## trigonal Te in P3121
SevenNet-0+D3(BJ) (machine-learned potential) results
remark: doubtful
volume: 31.0 Å³ per atom
observed: volume 33.77 Å³/atom (diffraction)

## Sn7Ge in P-43m
DFT-LDA results
volume: 32.3 Å³ per atom

## ordered NbAs₀.₅P₀.₅ in Imm2, orthorhombic
DFT (PBE) results
volume: 16.8 Å³ per atom

## ordered W₀.₅Mo₀.₅S₂ in Pmma, orthorhombic
SevenNet-0+D3(BJ) (machine-learned potential) results
volume: 17.2 Å³ per atom

## MgAgLuB6 in Amm2
DFT (PBEsol) results
volume: 10.2 Å³ per atom

## NiAs-type CuSn in P6₃/mmc, hexagonal
DFT (PBE) results
volume: 19.3 Å³ per atom
observed: volume 19.33 Å³/atom (diffraction)

## ordered Cs₀.₅Rb₀.₅O in Imm2, orthorhombic
DFT (PBEsol) results
volume: 23.6 Å³ per atom

## Br₃CsI₃Mg₂Rb in P6̄m2, hexagonal
DFT (PBEsol) results
volume: 36.2 Å³ per atom

## Cd4Hg2Se5S in P3m1
PET-OMat-S (machine-learned potential) results
volume: 29.6 Å³ per atom

## In3P2As in Cm
MACE-MPA-0 (machine-learned potential) results
volume: 27.6 Å³ per atom

## Nb2Se3 in P21/m
DFT (PBE) results
volume: 20.6 Å³ per atom
observed: volume 20.02 Å³/atom (diffraction)

## Mo2SSe3 in P2/m
r2SCAN+D3(BJ) results
volume: 19.8 Å³ per atom